As measured, Cd2Mn3O8 (C2/m) has a volume of 11.22 Å³/atom (diffraction). r2SCAN+U predicts that Cd2Mn3O8 [No. 12] has an atomic volume of 11 Å³/atom.